Calculated properties

According to DFT-PBEsol, HfNbO4 (space group C2/m) (remark: doubtful: a missing or small moment may come from starting with too little spin, or none) has a calculated band-gap energy of 0.00 eV.
According to r²SCAN+D3(BJ), Ga2TeS (space group P-3m1) (-1.6% uniaxial strain along [1-100]) has a total energy per atom referenced to zero strain of 1.891 meV atom⁻¹ and a uniaxial stress (+ tensile, − compressive) of -1.481 GPa.
At the PET-MAD-S 1.6 (machine-learned potential) level, CsCl-type lead telluride (at 1.5 GPa) shows a volume per atom of 30.7 Å^3/atom. In experiments on PbTe (Fm-3m) at ambient pressure, the volume is 33.61 Å³/atom (298 K, diffraction).
According to DFT (LDA), Pt2Pb5 (space group R-3m) has an electronic density of states near the Fermi level (within about 0.2 eV) of 0.481 states/eV per atom.
At the DFT-HSE06 level, BaNaBiTe3 (space group P2_1/m) shows a calculated band-gap energy of 1.12 eV.
At the DFT-PBEsol level, GdMnTiSn2 (space group I-4m2) (remark: not the ground state; doubtful) shows a volume per atom of 21.2 Å^3/atom.
At the r²SCAN+SOC level, CoPd2 (space group I4/mmm) shows a calculated band-gap energy of 0.00 eV.
According to DFT-HSE06, RbVBr6 (space group F-43m) (+4.5% uniaxial strain along [001], other dimensions held) has a calculated min. direct gap of 1.357 eV.
According to vdW-DF2, B2 plutonium monotelluride has a θD^el of 154.4 K.
According to DFT-HSE06, CsRbNiCl5 (space group Imm2) has a net spin moment of 0.12 μ_B/atom.
At the DFT-r2SCAN level, BaSrIrO4 (space group I4mm) shows a net spin moment of 0.14 μ_B/atom.
According to DFT-r2SCAN, Ba3ScMn2O9 (space group P-3m1) (remark: not the ground state) has a net spin moment of 0.47 μ_B/atom.
According to DFT-PBEsol, FeCo8 (space group I4/mmm) (+2% uniaxial strain along [100]) has a net spin moment of 1.72 μ_B/atom.
At the MACE-MPA-0 (machine-learned potential) level, Ga4B3N7 (space group R3) shows a B0 of 216 GPa.
According to DFT-r2SCAN, Pb3SnS4 (space group C2/c) (-0.5% uniaxial strain along [001]) has a volume per atom of 26.1 Å^3/atom.
According to DFT-PBEsol, NiCu (space group C2) (remark: doubtful) has a near-EF spin polarization of -32.22 %.